Ta2CdBr6 (C2/m); r2SCAN+D3(BJ); cell length a: 14.95 Å; unit-cell parameter b: 3.576 Å; unit-cell edge length c: 9.021 Å; density: 6.931 g/cc; mean NN distance: 2.677 Å; β (conventional cell): 108.7 °
cubic Ni4AgSe8 (F-43m, No. 216), +1.6% axial strain in the [111] direction; r2SCAN meta-GGA; cell length a: 10.19 Å; density: 6.114 g/cc; mean NN distance: 2.406 Å; shortest Ag–neighbor distance in the first coordination shell: 2.500 Å; first-shell Ag bond distance (max.): 2.510 Å; average lateral strain: -0.539 %
triclinic C4H8N10O8 (P-1, No. 2), (010) in-plane biaxial strain of -1.6%; r2SCAN+D3(BJ); cell length a: 5.674 Å; unit-cell parameter b: 7.332 Å; unit-cell edge length c: 8.050 Å; density: 1.932 g/cc; mean NN distance: 1.197 Å; shortest C–neighbor distance in the first coordination shell: 1.312 Å; vs observed: C4H8N10O8 (P-1): a = 5.769, b = 7.321, c = 8.406 Å (single crystal, 296 K, single-crystal X-ray diffraction, on the paper's own axes)
cubic Cs2NaNF6 (Fm-3m, No. 225); HSE06 hybrid DFT; cell length a: 8.619 Å; density: 4.324 g/cc; mean NN distance: 2.135 Å
tetragonal indium bismuthide (InBi) (P4/nmm, No. 129), (110) in-plane biaxial strain of +0.8%; r2SCAN meta-GGA; cell length a: 4.876 Å; unit-cell edge length c: 5.352 Å; density: 8.453 g/cc; mean NN distance: 3.090 Å; shortest Bi–neighbor distance in the first coordination shell: 3.090 Å; first-shell Bi bond distance (max.): 3.090 Å; vs observed: unstrained InBi (tetragonal PbO (B10) type, P4/nmm): a = 5 Å (X-ray diffraction)
rhombohedral potassium hexachlorocadmate (K4CdCl6) (R-3c, No. 167), (0001) in-plane biaxial strain of -3%; HSE06 hybrid DFT; cell length a: 11.88 Å; unit-cell edge length c: 15.32 Å; density: 2.564 g/cc; mean NN distance: 2.830 Å; shortest Cd–neighbor distance in the first coordination shell: 2.644 Å; first-shell Cd bond distance (max.): 2.644 Å; vs observed: unstrained K4CdCl6 (R-3c): a = 12.06, c = 14.77 Å (diffraction), density = 2.655 g/cm³ (single crystal, 293 K, flotation)
rhombohedral V4TiC5 (R-3m, No. 166); r2SCAN meta-GGA; cell length a: 2.955 Å; unit-cell edge length c: 36.19 Å; density: 5.673 g/cc; mean NN distance: 2.079 Å; shortest Ti–neighbor distance in the first coordination shell: 2.130 Å; first-shell Ti bond distance (max.): 2.130 Å
rhombohedral LaCdPS (R-3m, No. 166); r2SCAN meta-GGA; cell length a: 4.515 Å; unit-cell edge length c: 34.03 Å; density: 5.213 g/cc; mean NN distance: 2.741 Å; shortest P–neighbor distance in the first coordination shell: 2.715 Å; first-shell P bond distance (max.): 2.745 Å
triclinic C20Cl14N4 (P-1, No. 2), 3 GPa; HSE06+D3; cell length a: 7.526 Å; unit-cell parameter b: 8.101 Å; unit-cell edge length c: 10.92 Å; density: 2.313 g/cc; mean NN distance: 1.481 Å; average distance from the Cl site to the atoms in its nearest-neighbour shell: 1.681 Å
KNbO3 (Pm-3m), at 4 GPa; HSE06 hybrid DFT; cell length a: 3.956 Å; density: 4.828 g/cc; mean NN distance: 2.142 Å; shortest K–neighbor distance in the first coordination shell: 2.797 Å; first-shell K bond distance (max.): 2.797 Å; dilatation ΔV/V: -1.881 %; vs observed: KNbO3 (cubic perovskite, Pm-3m) at ambient pressure: density = 4.634 g/cm³ (calculated from crystal structure); KNbO3 (perovskite, Pm-3m) at ambient pressure: a = 4.007 Å (single lattice constant given, cubic cell implied)
trigonal NaLiZnO2 (P3m1, No. 156), -2.4% axial strain in the [0001] direction; HSE06 hybrid DFT; cell length a: 3.301 Å; unit-cell edge length c: 5.681 Å; density: 3.943 g/cc; mean NN distance: 2.044 Å; shortest O–neighbor distance in the first coordination shell: 1.928 Å; first-shell O bond distance (max.): 2.014 Å
rhombohedral AcCd2BiO6 (R3, No. 146), R3 configuration, 62% heteroatomic pairs; HSE06 hybrid DFT; cell length a: 5.826 Å; unit-cell edge length c: 15.18 Å; density: 8.450 g/cc; mean NN distance: 2.169 Å